r2SCAN+rVV10 predicts that 2H-tungsten(IV) sulfide in P6₃/mmc (under biaxial strain of -1.5% in the (0001) plane) has a calculated band gap of 1.19 eV. When unstrained WS2 (layer-type, P63/mmc) is measured, the band gap is 1.35 eV.

MACE-MPA-0+D3(BJ) (machine-learned potential) predicts that CrNbF₆ in I4/mmm (under biaxial strain of +4.5% in the (001) plane) has a volume of 18.4 Å³/atom. Measurements on unstrained CrNbF6 (I4/mmm) find a volume of 16.22 Å³/atom (293 K, diffraction).